Computed values

| Crystal | Symmetry | System | Method | Remark | Result | experiment |
|---|---|---|---|---|---|---|
| NbMoS₄ | P-6m2 | - | PBE+D2 | - | density of electronic states g(E) within roughly 0.2 eV on either side of the Fermi level 0.429 states/eV per atom | - |
| ScInN₂ | R-3m | - | PBE | - | calculated Eg^dir 1.393 eV | - |
| MgAl₂O₄ (magnesium aluminate) | Imma | - | PBEsol | - | volume 9.3 Å³/atom | MgAl2O4 (Fd-3m): volume = 9.42 Å³/atom (diffraction) |
| MgZn₂S₂Se | Imm2 | - | GLLB-SC | - | effective mass of electrons 0.22 m₀ | - |
| Pb3CdSn2Se6 | Cmmm | - | LDA | doubtful | density of electronic states g(E) within roughly 0.4 eV on either side of the Fermi level 0.075 states/eV per atom | - |
| CdHgTe₂ | P3m1 | +1.5% biaxial strain in the (0001) plane | Stillinger-Weber (force field) | - | volume 34.4 Å³/atom | - |
| Hf2Ti2NbN5 | Cm | - | PET-OMat-S (machine-learned potential) | - | volume 10.8 Å³/atom | - |
| L12 TiCo₃ | - | - | EAM (force field) | - | longitudinal wave velocity of the polycrystalline aggregate 5.584 km s⁻¹; S-wave velocity of the polycrystalline material 2.760 km s⁻¹; elastic Debye temperature θD 396.1 K | - |
| Nb3WSe8 | Cmmm | at 6 GPa | PBEsol | - | volume 21.1 Å³/atom | - |
| MgSbSe₃ | R-3 | - | PET-OMAD-S+D3(BJ) (machine-learned potential) | without LO-TO splitting | highest phonon wavenumber at q = 0 (without LO–TO splitting) 269 cm^-1 | - |
| CsSrFeO₃ | Cmce | - | PBE+U | - | volume 18.5 Å³/atom | - |
| HfPt₃Se₈ | - | freestanding sheet, +2.4% biaxial strain in its plane | PBE | - | CBM depth below vacuum 4.80 eV | - |
| rock-salt germanium telluride | - | - | PBE | - | formation energy per atom -0.09 eV per atom | GeTe (R3m): formation enthalpy = -32.64 kJ/mol (298 K) |
| TlGeI₃ | Cmcm | - | HSE06@PBE | - | calculated band gap Eg 2.27 eV | - |
| Li₂CdFeF₇ | Ima2 | - | PBE+U | - | magnetic moment 0.00 Bohr magnetons per atom | - |
| CuGe₂SnO₅ | P3m1 | +1.5% biaxial strain in the (0001) plane | r2SCAN+rVV10 | - | magnetic moment 0.03 Bohr magnetons per atom | - |
| Hf₃TiO₈ | P2/m | at 3 GPa | r2SCANh | - | calculated Eg^dir 3.685 eV | - |
| Nb3Si | Pm-3m | - | PBE | without LO-TO splitting | highest phonon wavenumber at q = 0 (without LO–TO splitting) 280 cm^-1 | - |
| Nb₂W₃ | Fmmm | - | PET-MAD-S 1.6 (machine-learned potential) | - | volume 16.7 Å³/atom | - |
| BeCdSeS | Pmm2 | - | BLYP | - | effective mass of electrons 0.18 m₀ | - |
| NbW₃S₈ | Pmm2 | -0.5% biaxial strain in the (010) plane | PBE+D3(BJ) | - | volume 17.5 Å³/atom | - |
| MnO2 | I4/m | spins ferromagnetic | r2SCAN | - | formation energy per atom -2.00 eV per atom | MnO2 (phase not stated): formation enthalpy = -520.1 kJ/mol (298 K) |
| Ag₂InSn | Cmmm | +2% biaxial strain in the (010) plane, other dimensions held | PBE | doubtful | density of electronic states g(E) within roughly 0.2 eV on either side of the Fermi level 0.344 states/eV per atom | - |
| LiSb3O8 | P21/c | at 3 GPa | PET-OMat-S (machine-learned potential) | - | volume 11.5 Å³/atom | LiSb3O8 (P21/c) at ambient pressure: volume = 11.20 Å³/atom (diffraction) |